Simulation summary

Formula & Space group & System & observed & Functional & Remark & Calculated bandgap energy [eV] \\
\hline
MoSi2-type AlCr$_2$ & - & uniaxial strain ε = +1% along [001] & - & PBEsol & - & 0.0 \\
vacancy-ordered double perovskite Br$_6$Rb$_2$Se & Fm$\bar{3}$m & uniaxial strain ε = -1.2% along [111] & - & TASK & - & 2.6 \\
SSeW & R3m & - & SSeW (P3m1): optical gap = 1.84 eV (film, 1 layer, photoluminescence band centre) & HSE06+D3(BJ) & - & 1.1 \\
Ba3V2O3S4 & P63 & - & - & BEEF-vdW & - & 0.0 \\
ordered ScAs$_{0.5}$Sb$_{0.5}$ & Imma & - & - & r2SCAN & - & 0.0 \\
Se$_2$Sr$_2$Te & I4/mmm & - & - & HSE06 & - & 1.4 \\
BMg$_3$N$_3$ & P4/mmm & uniaxial strain ε = +1.5% along [001] & - & evGW0@r²SCAN & - & 2.1 \\
H$_6$Mg$_2$Ru & Fm$\bar{3}$m & P = 12 GPa & - & PBEsol & - & 3.0 \\
Ge$_2$HfO$_8$Si & P$\bar{1}$ & P$\bar{1}$-ordered, unlike-pair fraction 50% & - & LDA & - & 2.4 \\
ordered MgS$_{0.5}$Se$_{0.5}$ & I$\bar{4}$2d & - & - & DD-r²SCANH & - & 4.9 \\
PtS$_2$ & R$\bar{3}$m & P = 4 GPa & PtS2 (P-3m1) at ambient pressure: band gap = 0.7 eV (powder, quoted from Hulliger) & evGW0@PBEsol & - & 1.7 \\
As$_4$Se$_7$Sn & P$\bar{3}$m1 & - & - & BEEF-vdW & - & 0.4 \\
ordered AlP$_{0.2}$As$_{0.4}$Sb$_{0.4}$ & I$\bar{4}$m2 & same cell size and shape as Ga$_5$PAs$_2$Sb$_2$ & - & WC & - & 0.8 \\
Sr2CaMgCl8 & Immm & - & - & HSEsol & - & 6.0 \\
AlAu$_2$CuTe$_4$ & Aem2 & P = 1.5 GPa & - & rMS-RPBEl & - & 0.0 \\
CsI$_3$K$_2$ & P$\bar{3}$m1 & - & - & evGW@r²SCAN & - & 7.1 \\
GaLiSTe & P3m1 & - & - & SG4 & - & 0.0 \\
IrMo$_3$Ta$_4$ & Pmmm & under biaxial strain of +1.6% in the (001) plane & - & HSE06 & - & 0.0 \\
AlAsO4 & C2221 & - & - & HSE06 & - & 6.2 \\
Au$_3$Ca$_2$In$_2$Pd & P3m1 & under biaxial strain of -1% in the (0001) plane & - & TM & - & 0.0 \\
SSeU & Pnma & uniaxial strain ε = +0.5% along [100] & - & MVS & doubtful: the run may have ended in a false, metastable or unconverged electronic or spin state & 0.0 \\
rocksalt CdO & - & - & band gap = 0.84 eV (rocksalt, 300 K, indirect) & HSE06 & - & 0.9 \\
Nb$_3$Ni$_5$Ti$_2$ & P4/mmm & - & - & r²SCAN+rVV10 & - & 0.0 \\
Ag$_2$Ba$_3$Sb$_4$ & C2/m & - & - & HISS & - & 0.0 \\
C$_2$H$_2$N$_2$S$_2$ & Pbca & - & - & HISS & - & 4.3 \\
Pb$_2$Te$_5$Zn$_3$ & R3m & P = 3 GPa & - & LDA & - & 0.3 \\
stannite BeCu$_2$Se$_4$Sn & - & - & - & HSE06 & - & 0.6 \\
FeMgPd$_6$ & P4/mmm & under biaxial strain of +1% in the (001) plane & - & PBEsol+DMFT & - & 0.0 \\
CuPS$_3$ & P1 & - & CuPS3 (P42/mnm): band gap = 2.2 eV (298 K, UV-vis diffuse reflectance) & HSE06 & - & 1.5 \\
BaMnAs2 & I4/mmm & at 1.5 GPa & - & r²SCANh & - & 0.0 \\
ordered In$_{0.8}$Al$_{0.2}$P$_{0.8}$Sb$_{0.2}$ & Imm2 & P = 4 GPa & - & HSEsol & - & 1.2 \\
Br$_6$Cs$_2$HgPd & I4/mmm & uniaxial strain ε = -2% along [100] & - & PBEsol & - & 0.7 \\